At the PBEsol level, a sheet of α-GeSe (Pnma) (3 layers) shows a calculated band gap of 0.87 eV. As measured, GeSe (Pnma) has a band gap of 1.26 eV (nanostructure, 4 layers, diffuse reflectance).
At the r2SCAN+D3(BJ) level, monoclinic Sb4As3Br3 (C2/m) shows a calculated band gap of 0.00 eV.